Calculated properties

Crystal & Symmetry & System & Method & Remark & Result & experiment \\
\hline
MnCdAl2 & I4/mmm & - & r2SCAN & - & formation energy per atom -0.04 eV/atom & - \\
Zn2SSe & I-42d & - & PBEsol & - & G_VRH 31.49 GPa; modulus of elasticity (Hill average) 82.40 GPa; elastic stiffness c11 97.30 GPa; elastic stiffness c12 58.52 GPa; elastic stiffness c13 58.79 GPa & - \\
tetragonal CHN & I4mm & at 1 GPa & rev-vdW-DF2 & doubtful & effective mass of electrons 1.68 m₀ & - \\
SrVAsO6 & P312 & on the lattice of BaVAsO6 & HSE06 & - & calculated VBM–CBM gap 3.15 eV & - \\
CaZr2Pt3 & P4/mmm & - & N12 & - & atomic volume 19.7 Å^3/atom & - \\
MnFe & P6mm & - & rSCAN & - & average DOS within approximately ±0.2 eV of the Fermi level 0.612 states/eV per atom; electron spin polarization in an energy window around EF -46.77 %; maximum local spin moment 3.712 μB & - \\
C8H6Te2 & P21/c & P = 1.5 GPa & HSE06+D3 & - & calculated minimum direct energy gap 2.453 eV; mh* (harmonic average over directions) 0.833 m₀ & - \\
zinc-blende GaSb & F-43m & -2.4% biaxial strain in the (001) plane & optB88-vdW & - & strain energy per atom 8.685 meV atom⁻¹; average in-plane stress (tensile positive) -2.010 GPa & - \\
VCu2Ge & I4/mmm & [110] axis strained uniaxially by -1% & r2SCAN & - & average transverse strain 0.301 % & - \\
Re5Al & Cmmm & - & SevenNet-l3i5 (machine-learned potential) & - & lowest optical phonon frequency at Γ (imaginary shown as negative) 32.68 cm⁻¹ & - \\
CS2 & Pa-3 & -0.8% biaxial strain in the (001) plane & SevenNet-l3i5+D3(BJ) (machine-learned potential) & - & atomic volume 25.8 Å^3/atom & - \\
rock-salt titanium(IV) carbide & - & [110] axis strained uniaxially by -1% & GFN1-xTB (tight binding) & - & atomic volume 9.8 Å^3/atom & unstrained TiC (Fm-3m): volume = 10.13 Å³/atom (diffraction) \\
Li3GaN2 & Ia-3 & -1% biaxial strain in the (110) plane & r2SCAN & - & static dielectric constant 10.4 & - \\
VSnS3Se & Ima2 & -2% (001) biaxial strain & PBEsol & - & magnetic moment per atom 0.15 Bohr magnetons per atom & - \\
Bi2RuFeO6 & C2/m & - & HSE06 & - & magnetic moment per atom 0.60 Bohr magnetons per atom & - \\
Os4Ni5 & I4/mmm & - & PET-OMat-S (machine-learned potential) & without LO-TO splitting & top zone-centre optical mode 255 cm⁻¹ & - \\